Computed values

Zr4NbZn3 (No. 123), Na_Zr (next to 4 Nb, 4 Zn and 6 Zr), 12.5% Na | DFT (PBEsol) | DOS within ~0.4 eV of EF: 0.870 states/eV per atom
Mo2S3Se (No. 160), As_Se (site 1 of 2), 1 in 6 | r2SCAN+D3(BJ) | calculated E_gap (HOMO-LUMO): 0.000 eV | calculated maximum bandgap in the neighbourhood of the Fermi energy: 0.201 eV; vs lab value: Mo2S3Se (alloy, P63/mmc): optical gap = 1.79 eV (1 layer, photoluminescence)
HfSnS3Te (No. 156), P_S (site 1 of 3), 1 in 12 | HSE06+D3(BJ) | DOS within ~0.4 eV of EF: 0.194 states/eV per atom
RaCa2As2(11-20) surface (No. 164), 7.3 Å film | MS0 | E_vac − E_CBM: 2.63 eV
CoCuSnBi(11-20) surface (No. 156), 6.1 Å film | r2SCAN+rVV10 | γ_surf: 1.27 J/m^2
NbPdSi (No. 62) | optB88-vdW (remark: doubtful: it includes the strain energy of another functional's geometry) | ΔEf: -0.57 eV per atom
BiSF (No. 156), nanosheet, 1 layer | HSE06+D3 (remark: doubtful) | E_vac − E_CBM: 4.81 eV
Li2SrSe2(11-20) surface (No. 164), 6.4 Å film | hybrid DFT (HSE06) | calculated band gap: 3.20 eV